Simulation summary

We ran PBEsol+D3(BJ)+SOC on vacancy-ordered double perovskite cesium tellurium iodide and found that its calculated band-gap energy is 0.8 eV. When it is measured, the optical gap is 1.59 eV (approximate, UV-visible diffuse reflectance).

We ran DFT-PBE on ordered NiP₀.₅As₀.₅ [Amm2, orthorhombic] (Amm2-ordered, unlike-pair fraction 39%) (remark: doubtful: it includes the strain energy of another functional's geometry) and found that its formation energy is -0.3 eV atom⁻¹.

When Sc₂GaN₃ [P3̄m1, trigonal] (-1.5% biaxial strain parallel to (0001)) is calculated with DFT-PBE, the strain energy is 7.832 meV atom⁻¹ and the average in-plane normal stress (+ tensile, − compressive) is -7.585 GPa.

We ran DFT-PBEsol on a sheet of antimony telluride and found that its calculated band-gap energy is 0.7 eV.

When Pt₄VNb₃O₁₃ [R3m, rhombohedral] is calculated with PBE+U, the magnetization M is 0.1 μ_B/atom.

When altaite (lead telluride) (+1% uniaxial deformation along [001]) is calculated with HSE06@PBE, the calculated lowest direct bandgap is 1.157 eV. In the lab, unstrained PbTe (rocksalt, Fm-3m) shows a smallest direct gap of 0.32 eV (300 K).

We ran AM05 on CoNi5O6 [P-3m1] (+1.2% biaxial strain in the (0001) plane) and found that its DOS within ~0.4 eV of E_F is 0.414 states/eV per atom, its electron spin polarization in an energy window around E_F is -44.46 %, its largest local spin magnetic moment μ_spin is 2.305 μB, its strain energy is 1.649 meV atom⁻¹ and its average in-plane normal stress (+ tensile, − compressive) is 2.628 GPa.

When ordered Hf₀.₅Zr₀.₅Se₂ [P4̄m2, tetragonal] (pressurized to 2 GPa) is calculated with PET-OMAD-S (machine-learned potential), the lowest optical-branch frequency at the BZ center (negative for an imaginary mode) is -46.73 1/cm.

We ran DFT-PBE on CuZnO2 [Cm] (remark: doubtful) and found that its largest local spin magnetic moment μ_spin is 0.359 μB.

When Zr₃CN₂ [P3̄m1, trigonal] (+1.5% biaxial strain parallel to (112̄0), zero out-of-plane strain) is calculated with rev-vdW-DF2, the DOS within ~0.2 eV of E_F is 0.321 states/eV per atom.

We ran PW91 on Al₇P₃Sb₄ [R3m, rhombohedral] (lattice parameters set to Ga₇P₃Sb₄ values) and found that its calculated band-gap energy is 0.4 eV.

When nickel [Fm3̄m, cubic] is calculated with PET-OMat-S (machine-learned potential), the isotropic aggregate V_P is 6.045 km/s, the transverse acoustic velocity v_T in polycrystalline form is 3.207 km/s and the Debye temperature (elastic) is 483.2 K. As measured, Ni (Fm-3m) has a longitudinal speed of sound of 5600 m/s, or 5.6 km/s (298 K), a transverse speed of sound of 2.96 km/s (polycrystal, 293 K) and a Debye temperature of 472 K (single crystal, from elastic constants, from low-temperature single-crystal elastic constants).

When a sheet of niobium diselenide (biaxially strained in plane by -2.4%) is calculated with DFT-PBEsol (remark: without LO-TO splitting), the highest Γ-point phonon frequency is 306 1/cm.

We ran EAM (force field) on Fe3Pd [P-6m2] and found that its C44 is 35.39 GPa, its Hill-averaged Poisson ratio is 0.355, its isotropic aggregate V_P is 4.491 km/s, its transverse acoustic velocity v_T in polycrystalline form is 2.128 km/s and its Debye temperature (elastic) is 305.6 K.

When TlAuSe [P4/mmm, tetragonal] (pressurized to 15 GPa) is calculated with PW91, the V/N is 24 Å3/atom.

We ran DFT-r2SCAN on Fe₂Co₄PbSi [R3̄m, rhombohedral] and found that its magnetization M is 1.4 μ_B/atom.

When NbMoN [P3m1, trigonal] is calculated with DFT-PBEsol, the C13 is 219.4 GPa, the C33 is 431.1 GPa, the C44 is 96.24 GPa, the ħω_p (directional average) is 6.336 eV, the ab-plane unscreened plasma frequency is 6.033 eV and the c-axis Drude plasma frequency is 6.901 eV.

We ran GFN1-xTB (tight binding) on Ge5Si3 [Cm] (-2% uniaxial strain along [010]) and found that its V/N is 23 Å3/atom.

We ran DFT-PBE on Mn₃Co₆Ga₂Ge [P3̄m1, trigonal] and found that its DOS within ~0.4 eV of E_F is 0.477 states/eV per atom and its largest local spin magnetic moment μ_spin is 2.676 μB.

When NbWS₂Se₂ [P3m1, trigonal] (+1% biaxial strain parallel to (0001)) is calculated with GFN1-xTB (tight binding), the DOS within ~0.2 eV of E_F is 0.787 states/eV per atom, the strain energy is 1.994 meV atom⁻¹ and the average in-plane normal stress (+ tensile, − compressive) is 1.625 GPa.

We ran DFT (LDA) on TaNbCN [P4/mmm, tetragonal] (-1.2% biaxial strain parallel to (001)) and found that its calculated band-gap energy is 0.0 eV.

When BaYO3 [Imma] is calculated with SevenNet-l3i5 (machine-learned potential), the bulk modulus is 94 GPa.

When β-silicon nitride [P6₃/m, hexagonal] (+2.4% uniaxial deformation along [11̄00]) is calculated with DFT-PBE, the static dielectric constant is 8. Experiment gives unstrained Si3N4 (P63/m) a static permittivity of 7.9 (ceramic, hot-pressed, at 10 GHz).

When CsYO₂ [P6₃/mmc, hexagonal] (pressurized to 1.5 GPa) is calculated with DFT-PBEsol, the ΔV/V_0 is -1.639 %.

When potassium metaantimonate [R3̄, rhombohedral] (under +2.25% shear between [0001] and [112̄0]) is calculated with DFT-PBE, the strain energy is 0.540 meV atom⁻¹ and the τ is 0.472 GPa.

We ran DFT-PBE on HfNbO₄ [C2/m, monoclinic] and found that its formation energy is -3.0 eV atom⁻¹.

We ran PBEsol+D3(BJ) on gallium phosphide [R3̄m, rhombohedral] and found that its calculated lowest direct bandgap is 1.184 eV. Measurements on GaP (phase not stated) find a smallest direct gap of 2.76 eV (first direct optical transition).

We ran PBE+U on Co₂MnO₅ [C2/c, monoclinic] and found that its cell parameter a is 9.996 Å, its b-axis length is 5.008 Å, its unit-cell parameter c is 6.972 Å and its angle between the a and c axes of the conventional cell is 112.6 deg.

We ran DFT-PBEsol on a sheet of Sn₃S₄Se₂ and found that its ionization energy is 6.2 eV.

When GeS [R3m] (-1.5% biaxial strain in the (0001) plane) is calculated with DFT (LDA), the calculated band-gap energy is 0.2 eV. When unstrained GeS (Pnma) is measured, the band gap is 1.65 eV.

When arsenic pentafluoride [I4/m, tetragonal] is calculated with rev-vdW-DF2, the unit-cell parameter c is 3.875 Å, the volumetric mass density is 3.507 g cm⁻³ and the longest F–neighbour distance in the first coordination sphere is 1.938 Å.

We ran DFT-r2SCAN on NbO2 [Fm-3m] and found that its DOS within ~0.2 eV of E_F is 1.194 states/eV per atom, its mean Fermi velocity ⟨v_F⟩ is 1.839 10⁵ m/s and its total energy with respect to the C2/m structure is 209.6 meV atom⁻¹.